Simulation summary

Calculations on BaAlSi (space group P-6m2) with PBE+D3(BJ) yield a density of electronic states g(E) within roughly 0.2 eV on either side of the Fermi level of 0.471 states/eV per atom, a mean Fermi velocity ⟨vF⟩ of 4.853 10⁵ m/s, a polycrystalline shear modulus in the Voigt-Reuss-Hill approximation of 41.22 GPa, an aggregate Young's modulus Y (VRH) of 97.89 GPa, an elastic constant C11 of 124.2 GPa and an elastic constant C12 of 32.93 GPa.
With optB88-vdW, we obtain for AlCu (space group P-6m2) a cell volume per atom of 14 A^3/atom. When AlCu (C2/m) is measured, the volume is 14.03 Å³/atom (diffraction).
With DFT (PBEsol), we obtain for rock-salt MgS (space group Fm-3m) a Poisson's ratio νH in the Hill approximation of 0.217, a speed of sound (longitudinal, polycrystalline) of 7.528 km s⁻¹, an aggregate shear-wave velocity VS of 4.525 km s⁻¹ and a Debye temperature (elastic) of 575.6 K.
Calculations on Bi2CaMg2 (space group P-3m1) with GW (G₀W₀@PBEsol) yield a calculated smallest direct gap of 1.034 eV.
With DFT (PBEsol), we obtain for C6Y (space group Pm-3m) a frequency of the lowest Γ-point optical mode (negative values denote imaginary frequencies) of -751.5 cm^-1.
Calculations on Al3GaP4 (space group P-43m) with PET-OMAD-S (machine-learned potential) yield a bulk modulus K of 82 GPa.
Calculations on γ-AlTi (+3% biaxial strain in the (001) plane) with PET-MAD-S 1.6 (machine-learned potential) (remark: without LO-TO splitting) yield a highest Γ-point phonon frequency of 327 cm^-1.
With PET-MAD-S 1.6 (machine-learned potential), we obtain for TiNbN2 (space group P-3m1) a polycrystalline shear modulus in the Voigt-Reuss-Hill approximation of 193.1 GPa, an aggregate Young's modulus Y (VRH) of 458.3 GPa, an elastic constant C11 of 524.4 GPa, an elastic constant C12 of 139.8 GPa, an elastic constant C13 of 63.27 GPa and an elastic constant C33 of 610.4 GPa.
Calculations on In (space group I4/mmm) (+0.5% biaxial strain in the (110) plane) with PET-OMAD-S (machine-learned potential) yield a cell volume per atom of 26 A^3/atom. Measurements on unstrained In (I4/mmm) find a volume of 25.49 Å³/atom (diffraction).
With GW (G₀W₀@PBE), we obtain for antifluorite Li2O (+2% biaxial strain in the (001) plane) a calculated VBM–CBM gap of 7.1 eV. When unstrained Li2O (Fm-3m) is measured, the band gap is 8.0 eV.
With vdW-DF-cx, we obtain for rock-salt PbS a calculated VBM–CBM gap of 0.4 eV. In experiments on it, the band gap is 0.4 eV (bulk).
Calculations on GeSi (space group P-3m1) (+3.6% uniaxial strain along [0001], other dimensions held) with GFN1-xTB (tight binding) yield a total energy per atom referenced to zero strain of 13.12 meV/atom and a uniaxial stress σ (positive in tension) of 4.811 GPa.
Calculations on AgCu2Ir (space group I-4m2) with MACE-MPA-0 (machine-learned potential) yield a frequency of the lowest Γ-point optical mode (negative values denote imaginary frequencies) of 114.7 cm^-1.
With rev-vdW-DF2, we obtain for CaSb2Zn2 (space group P-3m1) (remark: doubtful) a density of electronic states g(E) within roughly 0.2 eV on either side of the Fermi level of 0.048 states/eV per atom.
Calculations on B3 BeTe (-1.6% biaxial strain in the (001) plane) with DFT (PBEsol) yield a polycrystalline shear modulus in the Voigt-Reuss-Hill approximation of 42.22 GPa, an aggregate Young's modulus Y (VRH) of 104.4 GPa, a total energy per atom referenced to zero strain of 4.302 meV/atom, a ⟨σ∥⟩ (tension positive) of -1.860 GPa and a Poisson's ratio νH in the Hill approximation of 0.236.
With DFT (r2SCAN), we obtain for rock-salt CaS a cell volume per atom of 23 A^3/atom. As measured, it has a volume of 23.03 Å³/atom (diffraction).